Calculated properties

Task: estimate the r²SCAN result for hexagonal rhodium monoboride.
Answer: magnetization M 0.00 μB/atom

Task: estimate the r²SCAN result for Sc2ThN3 (space group P-3m1).
Answer: magnetization M 0.00 μB/atom

Task: estimate the r2SCAN+rVV10 result for Sc3SnO (space group Pm-3m).
Answer: magnetization M 0.00 μB/atom

Q: What does r2SCAN+rVV10 give for FeV2Se5 (space group P-1) (remark: the magnetic order is undecided)?
A: The magnetization M is 0.26 μB/atom.

Task: estimate the r²SCAN result for Y2GeS (space group I41/amd).
Answer: magnetization M 0.00 μB/atom

Task: estimate the r²SCAN result for Sc4Ti3O12 (space group P-1).
Answer: magnetization M 0.00 μB/atom

Task: estimate the r2SCAN+U+rVV10 result for rhombohedral chromium trichloride (space group R-3) (remark: the magnetic order is undecided).
Answer: magnetization M 0.75 μB/atom
In experiments on it, the saturation moment per atom is 0.75 μB (rhombohedral low-temperature phase, in a saturating field, 2 K, magnetization).

Task: estimate the r2SCAN+rVV10 result for Gd7Pt2Te2 (space group Imm2) (remark: the magnetic order is undecided).
Answer: magnetization M 0.00 μB/atom

Q: What does r2SCAN+U give for CrTiO4 (space group Cmmm)?
A: The magnetization M is 0.33 μB/atom.

Task: estimate the r2SCAN+rVV10 result for Hg7Cd8AuTe8S8 (space group P1).
Answer: magnetization M 0.00 μB/atom

Q: What does r2SCAN+rVV10 give for BaCuSn3 (space group I4mm)?
A: The magnetization M is 0.00 μB/atom.

Task: estimate the r²SCAN result for CuBiSbAs (space group P4/mmm).
Answer: magnetization M 0.00 μB/atom